First-principles data

wolframite-type NiMoO4 (P2/c), Cu substituting for Mo, 1 in 4; HISS (remark: not the ground state); calculated largest gap near E$_F$: 1.153 eV; calculated energy gap between occupied and unoccupied states: 1.153 eV; total magnetization of the cell: 5 μ_B; maximum spin magnetic moment on a single atom: 1.326 μ_B [measured: undoped NiMoO4 (P2/c): band gap 1.7 eV (polycrystal, 295 K, optical reflectance edge)]
ScZrPSe (R3m, no. 160); SCAN+rVV10; mean density of states in a window of roughly ±0.4 eV centred on E$_F$: 0.313 states/eV per atom
RuRh$_2$NiAl$_4$ intermetallic (Amm2, no. 38), Co$_\text{Ni}$, sublattice concentration 1/4; PET-OMat-S (machine-learned potential); substitution energy: 0.1 eV
Pt$_2$PdSe$_6$ (platinum palladium selenide) (P$\bar{3}$1m, no. 162), atomically thin sheet, 2-layer stack; r²SCAN+D3(BJ); ionization potential (IP): 5.2 eV
monoclinic tantalum ditelluride (C2/m, no. 12); TM; mean density of states in a window of roughly ±0.4 eV centred on E$_F$: 0.401 states/eV per atom
LaTe$_2$S (Cmcm, no. 63); HSE06+D3(BJ); calculated electronic band gap: 0.0 eV
Rb$_3$LuSc$_2$Po$_6$ (C2/m, no. 12); r²SCAN (remark: doubtful); conduction-band effective mass: 0.64 m_e
BaPtIn$_3$ intermetallic (P4/nmm, no. 129), In$_\text{i}^{0}$, 30-atom cell, μ$_i$ = μ$_i$(pure element); rMS-RPBEl (remark: doubtful: it includes the strain energy of another functional's geometry); formation energy: 1.2 eV
Pt$_4$Ag intermetallic (C2/m, no. 12), (110) surface plane, d$_{slab}$ = 7.8 Å; r²SCAN; mean nearest-neighbour (NN) spacing: 2.659 Å; slab thickness d between the centres of the outermost atoms: 6.752 Å; minimum interatomic distance: 2.562 Å
NbWMo$_6$ intermetallic (P4/mmm, no. 123), Nb$_\text{W}^{0}$, 32-atom cell, μ$_i$ = μ$_i$(pure element); LDA (remark: doubtful: it includes the strain energy of another functional's geometry); formation energy: -0.4 eV
Ba3Pt7B2 (C2/m), neutral Pt vacancy (13-fold site), 36-atom cell; GGA-PBEsol; mean density of states in a window of roughly ±0.4 eV centred on E$_F$: 0.305 states/eV per atom
Mg3HfZr2N6 (C2/m); GGA-PBEsol; compression modulus: 191 GPa